{"compound": "Gd2C (digadolinium carbide)", "space_group": "R-3m, rhombohedral", "system": "(10-17) surface plane", "method": "r2SCAN+rVV10", "surface energy per unit area [J/m²]": 1.03}
{"compound": "(3 3 1)-oriented TiNbRu2 surface", "space_group": "Fm-3m, cubic", "method": "r2SCAN+rVV10", "work function φ [eV]": 4.12}
{"compound": "(1 0 0)-oriented Hf2Zr2O surface", "space_group": "P4/mmm, tetragonal", "method": "RPBE", "nitrogen adsorption energy calculated with the RPBE functional [eV]": -3.40}
{"compound": "Ti3Ga2C2", "space_group": "R-3m, rhombohedral", "method": "DFT (r2SCAN)", "net magnetic moment μ [Bohr magnetons per atom]": 0.00}
{"compound": "CsBF4 (cesium tetrafluoroborate)", "space_group": "Pnma, orthorhombic", "method": "DFT (r2SCAN)", "high-frequency dielectric constant ε_∞ (r2SCAN)": 1.93}
{"compound": "Rh3SnB", "space_group": "P4/mbm, tetragonal", "method": "DFT (r2SCAN)", "surface energy γ of the lowest-energy face in its most stable termination at the boron-rich limit [J/m²]": 1.16, "work function Φ of the most stable surface in its lowest-energy termination (B-rich limit) [eV]": 4.34}
{"compound": "Fe3Co4Si", "space_group": "P4/mmm, tetragonal", "method": "DFT (r2SCAN)", "ρ [g cm⁻³]": 7.97, "formation energy ΔE_cp relative to the most competing phases [meV/atom]": 15, "E_coh per atom [eV per atom]": 5.00, "N(E_F) [per eV per atom]": 0.27}
{"compound": "(3-2-12)-oriented high-temperature Ba3Y(BO3)3 surface", "method": "DFT (r2SCAN)", "surface energy per unit area [J/m²]": 0.78}
{"compound": "wolframite indium tantalate", "space_group": "P2/c, monoclinic", "method": "hybrid DFT (HSE06)", "calculated direct band gap [eV]": 5.53, "calculated electronic band gap E_g with SOC included [eV]": 5.33, "ρ [g cm⁻³]": 8.25, "formation energy ΔE_cp relative to the most competing phases [meV/atom]": -54}
{"compound": "(1 0 0)-oriented TiGeO4 surface", "space_group": "Cmmm, orthorhombic", "method": "band alignment in G0W0 (on r2SCAN's bands)", "quasiparticle ionisation energy (IE) from G_0W_0 [eV]": 8.73, "depth of the G0W0 conduction band minimum below the vacuum level at the most stable surface [eV]": 5.52}
{"compound": "Ni5GeAs", "space_group": "P4/mmm, tetragonal", "method": "DFT (r2SCAN)", "net magnetic moment μ [Bohr magnetons per atom]": 0.00}
{"compound": "(1 0 5)-oriented Sc4TiCo5 surface", "space_group": "P4/mmm, tetragonal", "method": "DFT (r2SCAN)", "surface energy per unit area [J/m²]": 1.96}
{"compound": "InS (indium monosulfide)", "space_group": "Pnnm, orthorhombic", "system": "Si_S center", "method": "r2SCAN, against HSE06's band edges", "depth of the donor charge transition level from the CBM [eV]": 1.28}
{"compound": "TaP2 (tantalum diphosphide)", "space_group": "C2/m, monoclinic", "method": "DFT (r2SCAN)", "compression modulus [GPa]": 172}
{"compound": "Fe3Co4Ge2", "space_group": "P-3m1", "system": "(01-13) surface", "method": "DFT (r2SCAN)", "work function φ [eV]": 4.74}
{"compound": "Ag3CuS2", "space_group": "I41/a, tetragonal", "experiment": "Ag3CuS2 (I41/amd): volume = 18.41 Å³/atom (diffraction)", "method": "DFT (r2SCAN)", "cell volume per atom [Å3/atom]": 19.2}
{"compound": "YNi4B", "space_group": "P6/mmm", "method": "DFT (r2SCAN)", "cell volume per atom [Å3/atom]": 12.2}
{"compound": "PbSb2O6-type strontium metaantimonate", "space_group": "P-31m, trigonal", "method": "G₀W₀@r2SCAN, before the exciton", "calculated QP gap E_g (G₀W₀, no e–h interaction) [eV]": 5.78}
{"compound": "HoMn2Ge2", "space_group": "I4/mmm, tetragonal", "method": "DFT (r2SCAN)", "shear elastic modulus [GPa]": 51, "Young's modulus E [GPa]": 128}
{"compound": "PrInO3 (praseodymium indate)", "space_group": "Pnma, orthorhombic", "method": "hybrid DFT (HSE06)", "remark": "4f moments left out", "net magnetic moment μ [Bohr magnetons per atom]": 0.00}
{"compound": "(0 1 1)-oriented Na8Tl7Ni8(BF4)F44 surface", "space_group": "P1, triclinic", "method": "DFT (r2SCAN)", "remark": "may be polar", "surface energy per unit area [J/m²]": 0.39}
{"compound": "(0 0 1)-oriented YAgSb2 surface", "space_group": "P4/nmm, tetragonal", "method": "DFT (r2SCAN)", "surface energy per unit area [J/m²]": 0.70}
{"compound": "(3 1 0)-oriented La5PdSe4 surface", "space_group": "I4/m, tetragonal", "system": "slab: large", "method": "BEEF-vdW, on RPBE's structures", "energy of adsorption E_ad of oxygen at the BEEF-vdW level [eV]": -1.92, "adsorption energy ΔE_ads of CO calculated with the BEEF-vdW functional [eV]": -1.26, "BEEF-vdW adsorption energy of O relative to that of CO [eV]": -0.66}
{"compound": "chalcopyrite silver aluminum selenide", "experiment": "band gap = 2.55 eV (chalcopyrite)", "method": "G₀W₀@r2SCAN", "calculated G₀W₀ gap [eV]": 2.62}
{"compound": "Be8Sn8BiAs12P3", "space_group": "C2, monoclinic", "method": "r2SCANh", "net magnetic moment μ [Bohr magnetons per atom]": 0.00}
{"compound": "Ca3Al2As4", "space_group": "C2/c, monoclinic", "method": "DFT (PBEsol)", "calculated bandgap energy [eV]": 0.97}
{"compound": "Cu2BeSnTe4", "space_group": "Pmn21, orthorhombic", "method": "r2SCAN+rVV10", "cell volume per atom [Å3/atom]": 26.6}
{"compound": "Sc3Ni6Ge2", "space_group": "Im-3m, cubic", "method": "DFT (r2SCAN)", "heat of formation [eV per atom]": -0.60}
{"compound": "(2 1 1)-oriented ScNbRu2 surface", "space_group": "Fm-3m, cubic", "method": "r2SCAN+rVV10", "surface energy per unit area [J/m²]": 2.97}
{"compound": "Ba3SrCr4(PO4)8", "space_group": "C2/m, monoclinic", "method": "r2SCAN+U", "remark": "the magnetic order is undecided", "largest site-resolved magnetic moment [μ_B]": 1.78, "magnetization [T]": 0.15, "ferromagnetic stabilization energy relative to the lowest competing magnetic order [meV per magnetic atom]": 0.0}
{"compound": "K3VSe4", "space_group": "I-42m, tetragonal", "method": "r2SCAN, without spin-orbit coupling, over all directions", "electron band mass [m₀]": 2.96}
{"compound": "(2 0 1)-oriented epsilon-FeSi-type nickel monosilicide surface", "system": "NSP calculation", "experiment": "NiSi (Pnma): work function = 4.84 eV", "method": "DFT (r2SCAN)", "work function φ [eV]": 4.75}